Calculated properties

Formula  Symmetry  System  Functional  Remark  Calculated band gap [eV]  experimental value
C4H5BrClN3  P-1  -  HSE06+D3  -  3.5  -
C₈H₁₈N₂O₄  No. 12  -  r²SCAN+D3(BJ)  -  5.5  -
hexagonal MoP  -  -  LDA  -  0.0  band gap 0 eV (a metal, no gap)
NbMoN₂  No. 166  at a pressure of 12 GPa  r²SCAN+rVV10  -  0.0  -
Mg₂ZnSe₂Te  No. 119  +3.38% shear deformation between [100] and [001]  HSE06  -  2.5  -
La₂AgHg  No. 225  -  optB86b-vdW  -  0.0  -
Ra₂LaOsO₆  No. 225  +2% (001) biaxial strain  HSE06  -  1.9  -
InAlO3  R3c  -3% biaxial strain in the (10-10) plane  QSGW  -  5.5  -
TaW₃S₅Te₃  No. 156  -0.75% (0001) biaxial strain  rev-vdW-DF2  -  0.0  -
Ga₄Al₄Se₇S  No. 156  at a pressure of 4.5 GPa  B3PW91  -  1.8  -
Sr₂ZrPt₃Sb₄  No. 115  +1.2% (001) biaxial strain  LDA+SOC  -  0.0  -
ordered Cs₂.₅K₀.₅As  No. 187  -  r2SCAN  doubtful: the gap is so narrow that the bands may be crossed or inverted  0.0  -
Mo3IrPtAl3  P3  P3 order with 50% unlike pairs  r²SCAN+rVV10  -  0.0  -
YPd₂Zn  No. 166  -  HSE06  -  0.0  -
B₅P₂AsSb₂  No. 5  -  LDA  -  1.1  -
AgAlGeO4  I-4  I-4 order with 33% unlike pairs  r2SCAN  -  1.2  -
K₃TaSeTe₃  No. 160  -1% uniaxial deformation along [0001]  HSE06  -  2.1  -
ZnO  No. 160  -  HSE06  -  2.4  ZnO (wurtzite, P63mc): band gap 3.2 eV
LaSr₃Pd  No. 107  -  PBEsol  -  0.0  -
ordered Cd₀.₇₅Hg₀.₂₅S  No. 38  +0.75% (010) biaxial strain  PBEsol  -  0.7  -
AgAuI4  C2/m  -  SOGGA11  -  0.0  -
Cr₇Sn  No. 200  -  HSE06  -  0.0  -
C₆H₇N₃O₃  No. 14  +0.8% (001) biaxial strain  r2SCAN  -  3.4  -
Cs2HfO3  Cmce  -  HSE06  -  4.9  -